Benchmark for C14 Laves phase DyMg2 (P63/mmc)

Volume. Calculations give 25.75 Å³/atom with r²SCAN and 25.89 Å³/atom with PBE. Measurements give 25.53 Å³/atom (diffraction).